L12 Pd3Mn | PBE | formation enthalpy -0.21 eV/atom
LuAlO3 (C2/m) | HSE06 | formation enthalpy -3.37 eV/atom
CsCl-type MnHg (Pm-3m) | PBE | formation enthalpy 0.31 eV/atom [lab value: formation enthalpy = -1 kcal/mol, or -0.0217 eV/atom]
orthorhombic GePS (#17) | r2SCAN+D4 | formation enthalpy -0.22 eV/atom
trigonal Ac2ZnNa2S5 (#156) | r2SCAN+rVV10 | formation enthalpy -1.79 eV/atom
monoclinic Zn2CsF5 (#9), spin polarisation off | PBE | formation enthalpy -2.41 eV/atom
tetragonal InAgI2 (#140) | HSE06 | formation enthalpy -0.45 eV/atom
tetragonal Co2DyB2 (#139) | PBE | formation enthalpy -0.57 eV/atom
Bi2SnO5 (C2/c) | r²SCAN | formation enthalpy -1.39 eV/atom
CaCoO2 (P21/m) | r²SCAN | formation enthalpy -2.08 eV/atom
cubic Mn3SiN4 (#215) | r²SCAN | formation enthalpy -0.71 eV/atom
orthorhombic Na2Ga2O7B2 (#40) | HSE06 | formation enthalpy -2.21 eV/atom
TiMnCoSi (P42/mmc) | r²SCAN | formation enthalpy -0.55 eV/atom
Li4Zn3O5 (I-4m2) | PBE | formation enthalpy -1.62 eV/atom
rhombohedral TiNiN2 (#166) | r²SCAN | formation enthalpy -0.88 eV/atom
cubic Pt4Na3Ge4 (#217) | r²SCAN | formation enthalpy -0.54 eV/atom
monoclinic OsFeBa3O7 (#8) | r2SCAN+U | formation enthalpy -2.30 eV/atom
monoclinic K2AsF7 (#12) | r²SCAN | formation enthalpy -2.65 eV/atom
hexagonal WTi2B2C2 (#187) | r2SCAN+rVV10 | formation enthalpy -0.63 eV/atom
Gd4BiO4Br (P42/mmc) | r2SCAN+rVV10 | formation enthalpy -3.08 eV/atom
monoclinic Bi4Pm2O9 (#12) | r²SCAN | formation enthalpy -2.04 eV/atom
monoclinic Ba3As6P8 (#12) | r²SCAN | formation enthalpy -0.56 eV/atom
U2Si (C2/m) | r²SCAN | formation enthalpy -0.32 eV/atom
orthorhombic In2ZnS4 (#20), spin polarisation off | r2SCAN+rVV10 | formation enthalpy -0.77 eV/atom
CaMn7O12 (Im-3) | PBE | formation enthalpy -1.80 eV/atom
rhombohedral Au3BiI6 (#146) | r2SCAN+rVV10 | formation enthalpy -0.17 eV/atom
cubic AuFe2Mn (#225) | r²SCAN | formation enthalpy 0.22 eV/atom
scheelite-type CrSrO4 | PBE | formation enthalpy -2.40 eV/atom [lab value: CrSrO4 (monoclinic, P21/c): formation enthalpy = -1435 kJ/mol]
monoclinic Lu2Ba2O4Te (#14) | PBE | formation enthalpy -2.89 eV/atom
Ba(IO3)2 (C2/c) | PBE | formation enthalpy -1.05 eV/atom [lab value: formation enthalpy = -1027 kJ/mol (compiled standard thermochemical table)]
monoclinic Cu3Ca2O6 (#10) | PBEsol | formation enthalpy -1.52 eV/atom
trigonal RbFeS2O8 (#147) | r2SCAN+U | formation enthalpy -1.80 eV/atom